First-principles data

## CdSnO3 (C2/m), -2% biaxial strain in the (001) plane
WC results
theoretical band-gap energy: 0.6 eV
experimental value: unstrained CdSnO3 (Pnma): band gap 3.0 eV (powder)

## Cd3SeTe2 (C222, no. 21), -4.5% (100) biaxial strain
DFT-r2SCAN results
theoretical band-gap energy: 0.5 eV

## Hf3NbO8 (Amm2, no. 38), +1.5% (001) biaxial strain
DFT-r2SCAN results
theoretical band-gap energy: 0.0 eV

## Mg3Sb2P4 (P-43m), +3.6% biaxial strain in the (001) plane
DFT-PBEsol results
theoretical band-gap energy: 0.0 eV

## Y3C2Br (P-3m1, no. 164), +1.5% (0001) biaxial strain
DFT-PBEsol results
theoretical band-gap energy: 0.2 eV

## ZrSi2O6 (C222)
DFT-PBE results
theoretical band-gap energy: 5.1 eV

## ScAuZr2O6 (I-42m, no. 121)
DFT-r2SCAN results
theoretical band-gap energy: 0.3 eV

## InAl2BN4 (Pm, no. 6)
DFT-HSE06 results
theoretical band-gap energy: 3.4 eV